Simulation summary

r2SCAN predicts that TaV5SiC3 [P3m1] has a net magnetic moment μ of 0.14 μ_B/atom.
GW (G0W0@HSE06) predicts that ZrSn4S7Se3 [P3m1] has a calculated minimum direct band gap of 2.086 eV.
PBEsol predicts that monoclinic AgCNS ((100) biaxial strain, ε = -1.5%) (remark: doubtful: it relaxed to a cell whose proportions differ from the given one's by over 8%) has a V/N of 17.2 Å³/atom. When unstrained AgCNS (C2/c) is measured, the volume is 17.71 Å³/atom (diffraction).
PET-OMat-S (machine-learned potential) predicts that ordered Zn0.875Hg0.125Se0.875Te0.125 [P3m1] has a polycrystalline shear modulus in the Voigt-Reuss-Hill approximation of 23.14 GPa, a VRH Young's modulus of 60.28 GPa, an elastic constant C11 of 81.53 GPa, an elastic constant C12 of 37.41 GPa, an elastic constant C13 of 30.08 GPa and an elastic constant C33 of 99.91 GPa.
HSE06 gives wolframite-type magnesium tungstate a calculated Eg of 4.78 eV. As measured, it has a band gap of 4.95 eV (77 K, excitation threshold of thermally stimulated luminescence).
TM gives BaCo2Si [Pmmn] (remark: doubtful: it includes the strain energy of another functional's geometry) an E_f of -0.21 eV/atom.
r2SCAN predicts that Pt3Y [Pm-3m] (lattice fixed to that of YSn3) has an electronic density of states near the Fermi level (within about 0.2 eV) of 1.006 states/eV per atom.
revTPSS predicts that AlNiRu2 [Fm-3m] ((001) biaxial strain, ε = +1%) has an electronic density of states near the Fermi level (within about 0.2 eV) of 1.141 states/eV per atom and a mean carrier speed at the Fermi energy of 2.702 10⁵ m/s.
PBEsol predicts that GaTiF6 [R-3] (remark: doubtful) has a lattice constant a of 5.115 Å, a cell parameter along the c axis of 13.45 Å and a mean nearest-neighbor separation of 1.909 Å.
RPA@r2SCAN predicts that AlAu2LaO4 [C2/m] has an E_f of -2.00 eV/atom.
r2SCAN predicts that UPTe [I4/mmm] has an electronic density of states near the Fermi level (within about 0.2 eV) of 0.872 states/eV per atom, a spin polarization near the Fermi level of 69.97 % and a highest spin magnetic moment among all atomic sites of 2.085 Bohr magnetons. As measured, UPTe (I4/mmm) has an ordered moment of 1.4 μB (UGeTe type, for U).
rVV10 gives C5FeSe5 [C2/c] a hole effective mass mh* harmonically averaged over directions of 1.116 m_e.
r2SCAN predicts that W2TiSe4Te2 [P3m1] has an electronic density of states near the Fermi level (within about 0.2 eV) of 0.294 states/eV per atom.
mBEEF gives Nb5Si3 [P63/mcm] an electronic density of states near the Fermi level (within about 0.4 eV) of 0.641 states/eV per atom.
rev-vdW-DF2 gives InBi2Te4 [R-3m] (R-3m order with 20% unlike pairs) an electronic density of states near the Fermi level (within about 0.4 eV) of 0.329 states/eV per atom and a total energy minus that of the R-3m configuration in which 40% of pairs are unlike of 23.38 meV/atom.
PBEsol predicts that Ag2InSbSe4 [Fmm2] has a V/N of 26.8 Å³/atom.